First-principles data

dipotassium rhodizonate (KC₃O₃) was studied in r2SCAN, where its average volume per atom equals 14.2 Å3/atom. Experimentally, KC3O3 (Fddd) has a volume of 14.16 Å³/atom (100 K, diffraction).